Computed values

tetragonal IrO<sub>2</sub> (P4<sub>2</sub>/mnm); optB86b-vdW (remark: doubtful: it includes the strain energy of another functional's geometry); ΔE<sub>f</sub>: -0.96 eV/atom [experimental value: formation enthalpy = -243 kJ/mol (298 K, Barin thermochemical tables)]
Hg2STe (R3m); DFT (PBEsol); ΔE<sub>f</sub>: -0.11 eV/atom